Computed values

Compound & Symmetry & Case & Method & Remark & Enthalpy of formation [eV atom⁻¹] & observed \\
\hline
AlInZn3O6 & R3m & - & GGA-PBEsol & - & -1.7 & - \\
MoSSe & P-6m2 & - & rVV10 & - & -0.8 & - \\
VRbF5 & Pmc21 & - & PBE+U & - & -3.2 & - \\
GaAl2As3 & I-4m2 & - & GGA-PBEsol & - & -0.4 & - \\
SnZn4Se5 & I4/mmm & - & WC & doubtful: it includes the strain energy of another functional's geometry & -0.4 & - \\
MoWSSe3 & P3m1 & - & PBE+D3(BJ) & - & -0.7 & - \\
WMo & Cmmm & - & r²SCAN & - & 0.0 & - \\
Ag9InSbBi & P3m1 & - & AM05 & - & 0.0 & - \\
ScBN2 & P-6m2 & - & PET-OMat-S (machine-learned potential) & doubtful: it includes the strain energy of another functional's geometry & 0.1 & - \\
Al3NPAs & P3m1 & - & GGA-PBE & - & -0.6 & - \\
HfC & P-6m2 & - & GGA-PBE & - & -0.2 & HfC (B1, Fm-3m): formation enthalpy -230.3 kJ/mol (298 K) \\
TaZrBa2O6 & P4/mmm & - & SevenNet-0 (machine-learned potential) & - & -3.1 & - \\
HgNaP & P63mc & - & GGA-PBEsol & - & -0.2 & - \\
SbAl2PAs2 & Imm2 & - & PET-MAD-S 1.6 (machine-learned potential) & - & -0.2 & - \\
PbSnPBi & R3m & - & MACE-MPA-0 (machine-learned potential) & - & 0.2 & - \\
NbVO4 & Cmmm & - & vdW-DF-C09 & doubtful: it includes the strain energy of another functional's geometry & -2.7 & - \\
Ga6Cr6Gd & Immm & - & PBE+U & - & -0.1 & - \\
V2FeC2 & Pnnm & - & GGA-PBE & - & -0.1 & - \\
HgNaH3 & Pm-3m & - & PET-MAD-S 1.6 (machine-learned potential) & - & 0.2 & - \\
tetragonal perovskite MnCaO3 & - & - & RPBE & doubtful: it includes the strain energy of another functional's geometry & -2.2 & MnCaO3 (Pnma): formation enthalpy -1238 kJ/mol (powder) \\
CuHf3 & Pm-3m & - & GGA-PBEsol & - & 0.1 & - \\
Pb2CdCuO4 & P4mm & - & r2SCAN+rVV10 & - & -1.0 & - \\
GaOsCa2O6 & Fm-3m & - & r2SCAN+D3(BJ) & not the ground state; doubtful: it includes the strain energy of another functional's geometry & -2.3 & - \\
RuO2 & Pa-3 & - & GGA-PBEsol & - & -1.1 & RuO2 (P42/mnm): formation enthalpy -305 kJ/mol \\
cubic perovskite SnPbO3 & - & - & AM05 & - & -1.3 & - \\
Mo2S2SeTe & P3m1 & - & GGA-PBE & doubtful: it includes the strain energy of another functional's geometry & -0.6 & - \\
NiRbP3O9 & P-6c2 & - & PBE+U & - & -2.5 & - \\
CsBaClI2 & Pmmm & - & GGA-PBEsol & - & -2.0 & - \\
Al8Mn4Dy & I4/mmm & - & GGA-PBE & - & -0.3 & - \\
wurtzite GaN & P63mc & - & PBE+D3 & - & -0.6 & formation enthalpy -130 kJ/mol, or -0.67 eV per atom (a quantity whose measured values have been debated) \\
Sn2ZrSiO8 & Cmm2 & - & GGA-PBEsol & - & -2.4 & - \\
Zr3TiN2 & Imma & Ima2 order & WC & doubtful: it includes the strain energy of another functional's geometry & -1.4 & - \\